DFT results

Task: estimate the DFT-PBEsol result for InAlBP3 in Cm, no. 8 (+2.4% uniaxial strain along [010]).
Answer: volume 18.7 Å³/atom

Q: What does PBEsol+DMFT give for Y3Ru2Ga in P4/mmm, no. 123?
A: The largest lasting moment of a d shell in the paramagnet is 0.084 μB, the largest instantaneous moment of a d shell is 1.451 μB and the mass enhancement of the quasiparticles is 1.060.

Task: estimate the evGW0@r²SCAN result for CdZn2S3 in I-4m2, no. 119 (+3% biaxial strain in the (001) plane).
Answer: calculated band gap 2.94 eV

Task: estimate the HISS result for tetragonal silver cadmium iodide in I-42m, no. 121.
Answer: calculated band gap 3.40 eV

Task: estimate the WC result for BaYSb in P4/nmm, no. 129.
Answer: volume 34.9 Å³/atom

Task: estimate the DFT-PBEsol result for ordered Ta0.5Nb0.5W3 in Cmmm, no. 65.
Answer: density of states within about 0.2 eV of the Fermi level 0.396 states/eV per atom, shear modulus (Hill average) 131.0 GPa, Young's modulus (Hill average) 341.7 GPa, Poisson's ratio (Hill average) 0.304, longitudinal speed of sound in a polycrystal 5.114 km/s and transverse speed of sound in a polycrystal 2.714 km/s

Experimentally, Co2As2O7 (P-1) at ambient pressure has a volume of 11.81 Å³/atom (295 K, diffraction).
Task: estimate the PBEsol0 result for cobalt pyroarsenate in C2/m, no. 12 (at 15 GPa).
Answer: volume 10.5 Å³/atom

Task: estimate the DFT-HSE06 result for TiV2C in Cmcm, no. 63.
Answer: formation energy -0.52 eV/atom

Task: estimate the DFT-HSE06 result for Hf4SnPbAs6 in I-42m, no. 121 (+1.6% biaxial strain in the (100) plane).
Answer: volume 20.9 Å³/atom

Task: estimate the DFT (LDA) result for Mo5NbRh2 in P-4m2, no. 115 (on the lattice of Ta5NbRh2).
Answer: density of states within about 0.2 eV of the Fermi level 1.397 states/eV per atom

Q: What does DFT-PBEsol give for antiperovskite Ca3NBi?
A: The bulk modulus is 59 GPa.

Q: What does AM05 give for Li2CdSnBr6 in R3?
A: The hole mass (harmonic mean over directions) is 2.249 m_e.

Q: What does DFT (LDA) give for Na2InPS4 in I-42m (remark: doubtful)?
A: The mean electron effective mass is 0.55 m_e.

Measurements on Mg2GeO4 (Fd-3m) at ambient pressure find a volume of 10.01 Å³/atom (diffraction).
Task: estimate the MACE-MPA-0 (machine-learned potential) result for Mg2GeO4 in Cmc21 (at 5 GPa).
Answer: volume 9.4 Å³/atom

Task: estimate the PET-OMat-S (machine-learned potential) result for Zr2Ge in I4/mcm, no. 140.
Answer: shear modulus (Hill average) 84.02 GPa, Young's modulus (Hill average) 204.3 GPa, elastic constant C11 212.9 GPa, elastic constant C12 62.87 GPa, elastic constant C13 71.94 GPa and elastic constant C33 242.7 GPa

Q: What does DFT-PBEsol give for ZrTa2Mo in P4/mmm, no. 123?
A: The lowest optical phonon at the zone centre (negative if imaginary) is 80.35 cm⁻¹, the resistivity from phonons at 300 K (in the basal plane) is 23.73 μΩ cm, the resistivity from phonons at 300 K (along c) is 34.54 μΩ cm, the electron-phonon coupling constant λ is 0.887 and the electrons' mean free path at 300 K is 3.118 nm.

Task: estimate the PET-OMAD-S (machine-learned potential) result for ordered InP0.25Sb0.75 in R3m, no. 160 (-1.5% biaxial strain in the (0001) plane).
Answer: lowest optical phonon at the zone centre (negative if imaginary) 27.43 cm⁻¹

Q: What does DFT-HSE06 give for Sc3PS2 in Immm, no. 71?
A: The calculated band gap is 0.00 eV.

Task: estimate the TM result for Li3BiTe4 in Cmmm, no. 65.
Answer: calculated band gap 0.00 eV

Task: estimate the rVV10 result for ordered MgAs0.5P1.5 in C2, no. 5.
Answer: calculated band gap 1.00 eV

Task: estimate the r²SCAN+rVV10 result for GeSbTe3 in R3m (-2.4% uniaxial strain along [1-100]).
Answer: volume 30.0 Å³/atom

Task: estimate the DFT (LDA) result for MgYAu2 in Fm-3m.
Answer: volume 19.4 Å³/atom

Q: What does PBEsol+D3(BJ) give for AsPO2F6 in P-1, no. 2 (at 4 GPa)?
A: The calculated band gap is 5.04 eV.

Task: estimate the DFT-r2SCAN result for Ag3Cu in P63/mmc (on the lattice of Pt3Cu).
Answer: phonon-limited resistivity at 300 K 2.1 μΩ cm